Computed values

CaF2-type nickel disilicide, under 1.5 GPa; r²SCAN (remark: without LO-TO splitting); top zone-centre optical mode 339 cm⁻¹
GeSi5 in Imm2, at 2 GPa; GFN1-xTB (tight binding) (remark: without LO-TO splitting); top zone-centre optical mode 459 cm⁻¹
boron arsenide in P6₃/mmc, no. 194, +4.5% uniaxial deformation along [112̄0], cell otherwise fixed; LDA (remark: without LO-TO splitting); top zone-centre optical mode 786 cm⁻¹; vs measured: unstrained BAs (zinc blende, F-43m): highest zone-centre phonon = 698 cm⁻¹ (single crystal, 294 K, Raman spectroscopy)
LaLuO3 in P3m1; SevenNet-0+D3(BJ) (machine-learned potential) (remark: without LO-TO splitting); top zone-centre optical mode 521 cm⁻¹
TaSi₃C₂Ge₂ in P3m1, no. 156; PET-MAD-S 1.6 (machine-learned potential) (remark: without LO-TO splitting); top zone-centre optical mode 834 cm⁻¹
rhombohedral cesium germanium bromide in R3m, no. 160, (0001) biaxial strain, ε = +1%; PBE (remark: without LO-TO splitting); top zone-centre optical mode 174 cm⁻¹; vs measured: unstrained CsGeBr3 (R3m): highest zone-centre phonon = 160 cm⁻¹ (powder, unpolarised Raman)
cubic potassium hexachlorohafnate; PBEsol (remark: without LO-TO splitting); top zone-centre optical mode 344 cm⁻¹
sodium lanthanum oxide in I4₁/amd, no. 141; PBE (remark: without LO-TO splitting); top zone-centre optical mode 365 cm⁻¹
KCd₄P₃ in R3̄m, no. 166, (0001) biaxial strain, ε = +3%; r²SCAN (remark: without LO-TO splitting); top zone-centre optical mode 277 cm⁻¹
cubic scandium nitride; rSCAN (remark: without LO-TO splitting); top zone-centre optical mode 319 cm⁻¹; vs measured: ScN (Fm-3m): highest zone-centre phonon = 340.7 cm⁻¹ (film, spectroscopic ellipsometry)
CdPdAl₂ in Fm3̄m, no. 225; PET-OMAD-S (machine-learned potential) (remark: without LO-TO splitting); top zone-centre optical mode 214 cm⁻¹
zinc-blende aluminum phosphide, -1.5% [110] uniaxial strain; GFN1-xTB (tight binding) (remark: without LO-TO splitting); top zone-centre optical mode 378 cm⁻¹; vs measured: unstrained AlP (F-43m): zone-centre TO phonon = 54.6 meV (300 K)
GeBi₂Te₄, nanosheet, biaxial in-plane strain ε = +2%; PET-OMat-S (machine-learned potential) (remark: without LO-TO splitting); top zone-centre optical mode 140 cm⁻¹
WMoTe₄ in P6̄m2, no. 187, under 3 GPa; r2SCAN+rVV10 (remark: without LO-TO splitting); top zone-centre optical mode 296 cm⁻¹
W2CGe in P63/mmc; MACE-MPA-0 (machine-learned potential) (remark: without LO-TO splitting); top zone-centre optical mode 340 cm⁻¹
Cd₃Tl in R3̄m, no. 166; PBE (remark: without LO-TO splitting); top zone-centre optical mode 112 cm⁻¹